First-principles data

Chevrel-phase Mo6PbS8
functional: RPBE
theoretical bandgap energy: 0.00 eV

Ru5Rh (space group P-3m1)
functional: DFT (PBEsol)
electronic density of states near the Fermi level (within about 0.4 eV): 0.880 states/eV per atom

TlGaPAs (space group P3m1), +1% axial strain in the [0001] direction
functional: MACE-MPA-0 (machine-learned potential)
V/N: 25.9 Å^3/atom

Sc2CF2 (space group P-3m1)
functional: DFT (PBEsol)
E_f: -2.49 eV/atom

Ge15Si (space group P3m1), -2.4% biaxial strain in the (0001) plane
functional: GFN1-xTB (tight binding)
V/N: 23.5 Å^3/atom

orthorhombic caustic soda, starting from the P21/m structure
functional: r2SCAN meta-GGA
E_f: -1.46 eV/atom
measured: formation enthalpy = -1.47 eV/atom (rhombic, 298 K)

Fe3NiB2 (space group Fmm2), -3% axial strain in the [001] direction
functional: DFT-LDA
net magnetization: 0.90 μ_B/atom

KLaTi2O6 (space group Amm2), +1% biaxial strain parallel to (001), zero out-of-plane strain
functional: HSE06 hybrid DFT
theoretical direct band gap: 3.746 eV

MnFePtCo9 (space group P3m1)
functional: DFT (PBEsol)
V/N: 11.0 Å^3/atom

elemental thallium (space group P6_3/mmc), under 1.5 GPa pressure
functional: r2SCAN meta-GGA
theoretical bandgap energy: 0.00 eV
measured: Tl (P63/mmc) at ambient pressure: band gap = 0 eV (a metal, no gap)

LaBN2 (space group P-1), +3% biaxial strain parallel to (010), zero out-of-plane strain
functional: MACE-MPA-0 (machine-learned potential)
strain energy: 20.71 meV atom⁻¹
⟨σ_∥⟩ (tension positive): 7.976 GPa

HT-lithium cobalt dioxide
functional: DFT (PBEsol)
remark: without LO-TO splitting
highest phonon wavenumber at q = 0 (without LO–TO splitting): 586 cm-1
measured: highest zone-centre phonon = 594 cm⁻¹ (powder, Raman mapping)